Computed values

## Ni6SiAs (P4/mmm, no. 123)
TM results
V/N: 10.7 A^3/atom

## MgSb2F8 (C2/m)
vdW-DF2 results
V/N: 15.0 A^3/atom

## PtIrSi (P4/nmm, no. 129)
DFT (r2SCAN) results
V/N: 14.9 A^3/atom

## ordered Mg0.5Zn0.5Se (R3m, no. 160), (0001)-plane biaxial strain: -3%
DFT (r2SCAN) results
V/N: 23.5 A^3/atom

## BeTe (F-43m, no. 216)
CHGNet 0.3.0 (machine-learned potential) results
V/N: 22.5 A^3/atom

## Fe2NiSi (Imm2, no. 44)
hybrid DFT (HSE06) results
V/N: 11.3 A^3/atom

## Ta3Nb4 (I4/mmm, no. 139), (110)-plane biaxial strain: +1.5%
r2SCAN+D3(BJ) results
V/N: 17.9 A^3/atom

## AgCu2PTe4 (I-42m, no. 121)
PET-MAD-S 1.6 (machine-learned potential) results
V/N: 27.0 A^3/atom

## LiScAuAl (F-43m, no. 216)
DFT (r2SCAN) results
V/N: 16.4 A^3/atom

## Zr3Mo (Cmmm, no. 65)
r2SCAN+D3(BJ)-ATM results
V/N: 20.5 A^3/atom

## CsAlC2S3O3 (P1, no. 1)
DFT (r2SCAN) results
V/N: 18.6 A^3/atom

## CdIn2SiAs2P2 (Fmm2, no. 42)
r2SCAN+rVV10 results
V/N: 24.5 A^3/atom

## Sc4C2SbAs (P-6m2, no. 187)
BLYP results
V/N: 18.0 A^3/atom

## ordered PdTeSe0.5S0.5 (Pm, no. 6)
DFT (r2SCAN) results
V/N: 21.7 A^3/atom

## Ir2CuGa (Fm-3m, no. 225)
r2SCAN+D3(BJ) results
V/N: 13.1 A^3/atom

## L10 AuCu (P4/mmm, no. 123), -2.4% [001] uniaxial strain
PET-OMat-S (machine-learned potential) results
V/N: 14.9 A^3/atom
experiment: unstrained AuCu (P4/mmm): volume = 14.39 Å³/atom (diffraction)

## Sn3GeSe4 (Cm), at 1 GPa
DFT (r2SCAN) results
V/N: 31.0 A^3/atom

## rutile HfO2, at a pressure of 2.5 GPa
BLYP results
V/N: 12.9 A^3/atom
experiment: HfO2 (P21/c) at ambient pressure: volume = 11.53 Å³/atom (diffraction)

## CaAgAuIn (F-43m)
optB88-vdW results
V/N: 21.7 A^3/atom

## ordered ZrSe0.25S0.75 (I4mm, no. 107)
DFT (r2SCAN) results
V/N: 18.7 A^3/atom

## Pb2SnS3 (Imm2, no. 44)
DFT (LDA) results
V/N: 24.1 A^3/atom

## TaPdGe2 (P4/nmm, no. 129)
DFT (r2SCAN) results
V/N: 16.0 A^3/atom

## alpha-As2Te3 (C2/m)
rVV10 results
V/N: 30.4 A^3/atom
experiment: volume = 28.35 Å³/atom (300 K, diffraction)

## ordered K0.5Rb1.5PdH2 (Amm2, no. 38), -2.4% [010] uniaxial strain
hybrid DFT (HSE06) results
V/N: 23.3 A^3/atom

## ordered Ga0.5Al1.5NP (P3m1, no. 156), (0001)-plane biaxial strain: +4.5%
MACE-MPA-0 (machine-learned potential) results
V/N: 16.4 A^3/atom

## InGa3As2Sb2 (Pm)
DFT (r2SCAN) results
V/N: 27.1 A^3/atom

## MoRu4Co (R3, no. 146)
DFT (r2SCAN) results
V/N: 13.3 A^3/atom

## Lu10CuAu (I4/mmm, no. 139)
DFT-PBEsol results
V/N: 25.1 A^3/atom

## cristobalite-type AlPO4 (I-4, no. 82), +2.25% [100] uniaxial strain
PET-MAD-S 1.6 (machine-learned potential) results
V/N: 15.8 A^3/atom
experiment: unstrained AlPO4 (P3221): volume = 12.88 Å³/atom (298 K, diffraction)

## Cs4AuHCl2 (P2/m, no. 10), +0.5% [010] uniaxial strain
PET-MAD-S 1.6 (machine-learned potential) results
V/N: 41.7 A^3/atom

## LaSnSbO6 (P312, no. 149)
MACE-MPA-0 (machine-learned potential) results
V/N: 14.6 A^3/atom

## SrBi2S6 (P-31m), -1% uniaxial strain along [1-100]
mBEEF results
V/N: 28.5 A^3/atom